DFT results

compound  space group  case  method  remark  result  experiment
B4N2AsP  R3m  (11-20) surface, 5.9 Å film  BLYP  doubtful: it includes the strain energy of another functional's geometry  surface energy γ -1.11 J/m²  -
tetragonal ZrHfO4  I41/a, tetragonal  -  GW (G₀W₀@PBE)  -  theoretical band gap 5.88 eV  -
P4Te3  R-3m  neutral P vacancy (6-fold site), 28-atom cell  PBE+D3(BJ)  -  density of states within about 0.4 eV of the Fermi energy 0.319 states/eV per atom  -
Hf2Ti5IrSi8  Pm  neutral Ti vacancy (site 4 of 5), 32-atom cell, from the pure elements  r2SCAN+SOC  doubtful: it includes the strain energy of another functional's geometry  defect formation enthalpy ΔHf 2.23 eV  -
galena (PbS)  -  (110) slab, 12.5 Å film  r²SCAN  -  IP 4.64 eV  PbS (Fm-3m): ionisation energy = 5 eV (photoemission threshold)
monoclinic NiPS3  C2/m, monoclinic  -  PBE+D3(BJ)  not the ground state  density of states within about 0.2 eV of the Fermi energy 0.293 states/eV per atom; spin polarisation of the electronic states near the Fermi level -1.22 %; max. atomic spin moment ms 1.187 μ_B  ordered moment = 1.05 μB (monoclinic layered honeycomb, for Ni, quoted from earlier experiment)
orthorhombic Ti3TaSi4  Pmmm, orthorhombic  neutral Ti vacancy (site 1 of 3), 32-atom cell  PBEsol  -  average outward movement of the atoms coordinating the defect site -0.071 angstrom; maximum atomic displacement in the host lattice 0.113 angstrom  -
orthorhombic PtSi  Pnma  (010) surface, 7.3 Å film  PBE  -  density of states within about 0.2 eV of the Fermi energy 0.382 states/eV per atom  -
rhombohedral GaInSe2  R3m, rhombohedral  two-dimensional crystal, 3 layers  MS2  -  theoretical minimum vertical band gap 1.077 eV  -
A15 SnZr3  -  -  revTPSS  -  density of states within about 0.4 eV of the Fermi energy 1.293 states/eV per atom  -
hcp Mg  P63/mmc  (0001) surface, 10.3 Å film  LDA  doubtful: the k-mesh, or the interpolation on it, may be too coarse  density of states within about 0.2 eV of the Fermi energy 0.454 states/eV per atom  -
c-BN(110) slab  -  3.8 Å film  LDA  -  electron affinity (EA) 6.09 eV  BN (cubic, F-43m): electron affinity = -0.3 eV
rhombohedral Au5Sb  R32, rhombohedral  -  SCAN  -  density of states within about 0.4 eV of the Fermi energy 0.275 states/eV per atom  -
alpha-SnO  P4/nmm, tetragonal  two-dimensional crystal, 2 layers  vdW-DF  -  IP 4.58 eV  SnO (P4/nmm): ionisation energy = 4.65 eV (film, p-type, measured in air, photoelectron spectroscopy in air)
KTaO3  C2/m  -  PBEsol  -  mean bond length at the K site for 4-fold coordination 2.681 angstrom  -
monoclinic Nb3Ti2HfN6  C2/m, monoclinic  -  PBEsol  -  density of states within about 0.4 eV of the Fermi energy 0.420 states/eV per atom  -
InGa3Se3S  P3m1  Sn substituting for Ga (site 1 of 3), 1 in 12  r2SCAN+D3(BJ)  doubtful  c-axis lattice parameter 16.19 angstrom  -
hexagonal MoTaS2Se2  P-6m2, hexagonal  neutral S vacancy, 24-atom cell, from the pure elements  PET-OMAD-S (machine-learned potential)  doubtful: it includes the strain energy of another functional's geometry  defect formation enthalpy ΔHf 3.22 eV  -
Fe2SrAs2  -  (101) slab, about 8 Å thick  r²SCAN  doubtful  workfunction 3.50 eV  -
Janus PtSSe  P3m1  sheet, 2 layers  vdW-DF-C09  -  theoretical minimum vertical band gap 0.930 eV  -
NiFe  P-6m2  (11-20) surface, 4.9 Å film  PBE  doubtful: it includes the strain energy of another functional's geometry  surface energy γ 2.48 J/m²  -
alpha-AlF3  -  neutral F self-interstitial, 32-atom cell, Al-rich  PBE  -  defect formation enthalpy ΔHf 6.52 eV  -
orthorhombic SnPb4S5(010) slab  Immm, orthorhombic  8.7 Å film  r²SCAN  -  surface energy γ 0.28 J/m²  -
ZnSiO3  C2/m  neutral Zn-on-Si antisite, 30-atom cell, from the pure elements  MACE-MPA-0 (machine-learned potential)  -  defect formation enthalpy ΔHf 7.08 eV  -